[r2SCAN+U+rVV10] Cl5CrTl3 (P4bm, no. 100): calculated energy band gap = 2.74 eV
[HSE] LiNdSe2 (P-3m1, no. 164) (remark: 4f levels left out): calculated energy band gap = 2.13 eV
[r²SCAN] BO4Ta (Pmn2_1, no. 31): calculated energy band gap = 3.62 eV
[r²SCAN] strontium hydride (P6_3/mmc, no. 194): calculated energy band gap = 1.82 eV
[HSE] NbO6RhSr2 (P2_1/m, no. 11): calculated energy band gap = 2.30 eV
[GW (G₀W₀@r2SCAN)] La4PdO7 (C2/m): calculated energy band gap = 2.11 eV
[DD-r2SCANH with spin-orbit coupling] HfLi2O6Te (R3, no. 146): calculated energy band gap = 6.55 eV [observed: band gap 3.98 eV (powder)]
[HSE] MgFeBeH6 (I-4): calculated energy band gap = 4.21 eV
[r²SCAN] C4GeV2W3 (P-6m2, no. 187), no spin: calculated energy band gap = 0.00 eV
[r²SCAN] ErIr2Si2 (I4/mmm, no. 139) (remark: 4f levels left out): calculated energy band gap = 0.00 eV
[HSE] Cs4Pb2Sn3 (P2_1, no. 4): calculated energy band gap = 1.13 eV
[HSE] Cl6CsV (F-43m, no. 216): calculated energy band gap = 2.05 eV
[HSE] AsNa (P2_12_12_1, no. 19): calculated energy band gap = 1.16 eV
[r2SCANh] magnesium tin nitride (R-3m, no. 166): calculated energy band gap = 3.24 eV [observed: MgSnN2 (alloy, Fm-3m): band gap 2.3 eV]
[r2SCAN+rVV10] Ca3Mn2N4Zn (P3m1, no. 156): calculated energy band gap = 0.00 eV
[r²SCAN] BaMo3Sb3 (P6_3/m, no. 176): calculated energy band gap = 0.00 eV
[HSE] Fr2AgTaS4 (Fddd): calculated energy band gap = 3.49 eV
[HSE06+D3] As2Hg5 (I2_13, no. 199): calculated energy band gap = 0.74 eV
[r2SCAN+rVV10] antimony telluroiodide (P3m1, no. 156): calculated energy band gap = 1.01 eV [observed: SbTeI (phase not stated): optical gap 1.25 eV (along c, light polarised E parallel to c)]
[r²SCAN] Pd2Zn (Pnma, no. 62): calculated energy band gap = 0.00 eV
[HSE06 with spin-orbit coupling] half-Heusler CoGeNb: calculated energy band gap = 1.62 eV
[r²SCAN] CoFe2Si (R-3m, no. 166): calculated energy band gap = 0.00 eV
[r2SCAN+rVV10] antifluorite sodium telluride: calculated energy band gap = 2.66 eV
[GW (G₀W₀@r2SCAN)] cadmium disulfate (P2_1, no. 4): calculated energy band gap = 8.03 eV
[HSE] hexagonal sodium antimonide (P6_3/mmc, no. 194): calculated energy band gap = 1.00 eV [observed: band gap 1.1 eV (hexagonal, n-type photocathode)]
[HSE] LaBiO2Te (I4mm): calculated energy band gap = 1.47 eV
[r²SCAN] EuLu2O4 (Cmcm, no. 63): calculated energy band gap = 0.00 eV
[HSE06+D3] Bi2O2Se (C2/m): calculated energy band gap = 1.46 eV
[GW (G₀W₀@r2SCAN)] N2SrZr (R-3m, no. 166), start: r²SCAN: calculated energy band gap = 1.15 eV
[r2SCAN+U] Sr2HgNi2O5 (P-3m1): calculated energy band gap = 1.13 eV
[r2SCAN+rVV10] CaCl5CsZn (P-1, no. 2): calculated energy band gap = 5.32 eV
[GW (G₀W₀@r2SCAN)] cesium selenate (Pnma, no. 62): calculated energy band gap = 7.62 eV